Calculated properties

[LDA] NiAs-type CoS in P63/mmc: atomic volume = 11.6 Å^3/atom; vs measured: volume 12.66 Å³/atom (diffraction)
[PBE] Hg2CdTe3 in No. 5, (001) in-plane biaxial strain of -1.2%: energy relative to the unstrained structure = 1.009 meV/atom, avg. in-plane stress (+ = tension) = -0.350 GPa
[PBEsol] CuP2 in P21/c, +2.4% uniaxial strain along [010], other dimensions held (remark: doubtful): static dielectric constant κ = 17.8
[PET-OMat-S (machine-learned potential)] Zr3CoNi4Si4 in No. 6: atomic volume = 14.1 Å^3/atom
[PBEsol] AlInGa2Zn2O8 in Pm, -1.5% uniaxial strain along [100]: energy relative to the unstrained structure = 1.408 meV/atom, uniaxial normal stress (compression negative) = -2.584 GPa
[r2SCAN] CaZn3O4 in No. 38, (010) in-plane biaxial strain of -2%: hole effective mass (harmonic mean over directions) = 0.844 m₀, energy relative to the unstrained structure = 6.734 meV/atom, avg. in-plane stress (+ = tension) = -3.907 GPa
[PBEsol] Be2ZnCd3Se6 in No. 1: ΔHf = -0.63 eV per atom
[LDA] Cu3Au-type Ag3Au: density of states within about 0.2 eV of the Fermi energy = 0.308 states/eV per atom, average electron speed at the Fermi level = 10.68 10⁵ m/s